Simulation summary

| Compound | Space group | System | measured | Method | Remark | Result |
|---|---|---|---|---|---|---|
| alpha-selenium dioxide | - | after r2SCAN+rVV10 structural relaxation | - | diffusion Monte Carlo | - | cohesive energy 3.29 eV per atom |
| Pb$_3$Bi(PO$_4$)$_3$ | #9 | - | - | PBE0 | - | unit-cell parameter a 10.492 Å; lattice parameter b 14.808 Å; c-axis length 9.069 Å; β angle 125.27 degrees |
| rock-salt europium selenide | - | - | zone-centre LO phonon = 176 cm⁻¹ (cubic, 4.2 K, Raman scattering) | optB88-vdW | the same as its TO mode, since it is a metal in this method | longitudinal-optical (LO) phonon frequency at the Brillouin zone center 140 cm⁻¹ |
| eulytine (bismuth orthosilicate) | - | - | volume = 14.28 Å³/atom (diffraction) | vdW-DF2 | - | volume per atom 16 Å3/atom |
| thorium oxysulfide | #129 | single point on the r2SCAN geometry | band gap = 2.22 eV (single crystal, single-crystal optical absorption) | PBE0 | - | calculated min. direct gap 2.74 eV |
| spinel Sn3N4 | Fd-3m | - | band gap = 1.6 eV (γ, spinel, direct, approximate) | HSE06+D3 | - | calculated VBM–CBM gap 2.0 eV |
| tungsten hexachloride | #148 | - | - | RPBE | it relaxed far from the starting structure | calculated VBM–CBM gap 2.0 eV |
| Y-124 (Y-124) | - | - | a = 3.869, b = 27.201, c = 3.839 Å (diffraction, on the paper's own axes) | HSE06+D3 | - | unit-cell parameter a 3.831 Å; lattice parameter b 27.019 Å; c-axis length 3.813 Å |
| kalininite (zinc thiochromite) | - | - | - | BEEF-vdW | - | calculated VBM–CBM gap 0.5 eV |
| CZTS | #82 | - | a = 5.434 Å (tetragonal) | PBE0 | - | unit-cell parameter a 5.450 Å; c-axis length 10.856 Å |
| RbY(TeO$_3$)$_2$ | #62 | single point on the r2SCAN geometry | - | CAM-B3LYP | - | calculated min. direct gap 7.29 eV |
| PbFeO(BO$_3$) | #62 | - | - | BEEF-vdW | - | ΔH$_f$ -1.7 eV per atom |
| pyrite-type silicon diarsenide | - | - | - | HSEsol | - | calculated VBM–CBM gap 0.0 eV |
| LaB6 | Pm-3m | - | C44 = 90.1 GPa (single crystal, 300 K, sound velocity) | r2SCAN+D4 | - | C$_{33}$ 502 GPa; C$_{44}$ 100 GPa; C$_{66}$ 100 GPa |
| Al3 Pd2 Sm1 | P6/mmm | - | - | BLYP | - | ΔH$_f$ -0.9 eV per atom |
| witherite (barium carbonate) | - | - | a = 6.434, b = 5.315, c = 8.904 Å (diffraction, on the paper's own axes) | rVV10 | - | unit-cell parameter a 6.377 Å; lattice parameter b 5.361 Å; c-axis length 8.970 Å |
| Cu$_2$MgSiS$_4$ | #31 | - | a = 7.563, b = 6.448, c = 6.179 Å (single crystal, single-crystal X-ray diffraction, on the paper's own axes) | r²SCAN | - | unit-cell parameter a 7.551 Å; lattice parameter b 6.407 Å; c-axis length 6.173 Å |
| perovskite rubidium manganese fluoride | #221 | - | - | PBE+D3 | in its own antiferromagnetic order | magnetic moment per atom 0.0 Bohr magnetons per atom |
| cubic lead fluoride | - | - | highest zone-centre phonon = 257 cm⁻¹ (300 K, Raman scattering) | r2SCAN0 | without LO-TO splitting | ω$_{max}$(Γ) 251 cm⁻¹ |
| hexagonal cerium(III) oxide | - | - | formation enthalpy = -435.4 kcal/mol, or -3.776 eV/atom (298 K) | revPBE | - | ΔH$_f$ -3.1 eV per atom |
| CsMnBr3 | P63/mmc | - | a = 7.609 Å (CsNiCl3 type) | r2SCAN+U+rVV10 | - | unit-cell parameter a 7.566 Å; c-axis length 6.440 Å |
| zabuyelite (lithium carbonate) | #15 | - | - | GGA-PBEsol | - | high-frequency dielectric constant ε$_∞$ 2.44 |
| Na$_2$Zn$_3$(SeO$_3$)$_4$ | #15 | - | - | r2SCAN+D3 | - | calculated VBM–CBM gap 4.0 eV |
| Pd2ZrIn | Fm-3m | - | a = 6.553 Å (polycrystal, powder X-ray diffraction) | BLYP | - | unit-cell parameter a 6.739 Å |
| cobalt(II) bromide | #164 | - | - | PBE+D3 | D3 may have made this false | volume per atom 24 Å3/atom |
| MnP-type IrSi | Pnma | - | formation enthalpy = -129 kJ/mol, or -0.667 eV per atom | rev-vdW-DF2 | - | ΔH$_f$ -0.7 eV per atom |
| AlB2-type uranium diboride | - | - | volume = 11.28 Å³/atom (diffraction) | optB88-vdW | - | volume per atom 11 Å3/atom |
| CrP4 | C2/c | - | - | r2SCAN0 | - | spin moment of chromium 1.98 μ_B |
| cubic silicon pyrophosphate | #205 | - | - | GGA-PBEsol | the highest of several | longitudinal-optical (LO) phonon frequency at the Brillouin zone center 1315 cm⁻¹ |
| strontium lithium nitridoaluminate | #2 | single point on the r2SCAN geometry | optical gap = 4.7 eV | HSE06 with spin-orbit coupling | - | calculated VBM–CBM gap 4.1 eV |
| thallium selenoiodide | #128 | after r2SCAN+rVV10 structural relaxation | band gap = 1.86 eV | evGW0 | - | calculated VBM–CBM gap 2.6 eV |
| tetragonal thallium monosulfide | #140 | - | a = 7.79, c = 6.79 Å (powder X-ray diffraction at room temperature) | B3LYP | - | unit-cell parameter a 8.215 Å; c-axis length 7.055 Å |